formula, symmetry, case, theory, remark, calculated band gap Eg [eV], measured
Pb2CdS2Se, Imm2, +1.5% shear strain between [001] and [100], TASK, -, 1.4, -
triclinic Li₇Sn, P1̄, -, HSE06, -, 0.0, -
Ti3V3MoCo, R3, -, SG4, -, 0.0, -
monoclinic Mn₄PAs₃, Pm, "+3.6% uniaxial strain along [001], other dimensions held", HSE06, -, 0.0, -
monoclinic LaMnO₃ (lanthanum manganite), C2/m, -, r2SCAN, not the ground state, 0.5, "LaMnO3 (perovskite, Pnma): band gap = 1.1 eV (optical measurements)"
orthorhombic PtCuPTe₂, Cmc2₁, -, HSE06, -, 0.0, -
BaCaCu8P4, C2/m, "+1.5% biaxial strain in the (100) plane, other dimensions held", HSE06, -, 0.0, -
Al8As3Sb5, R3m, at 8 GPa, MVS, -, 1.0, -
cubic Pb₂YSbO₆, Fm3̄m, on the lattice of Ba2YSbO6, HSE06, -, 3.6, -
orthorhombic RbSr₂BiO₅, Immm, -, WC, -, 1.4, -
cubic La₃Te₄, I4̄3d, +2% uniaxial strain along [110], HSE06, -, 0.0, -
monoclinic KC₂N₂I, C2/m, "+2% uniaxial strain along [010], other dimensions held", DD-RSH-CAM, -, 8.0, -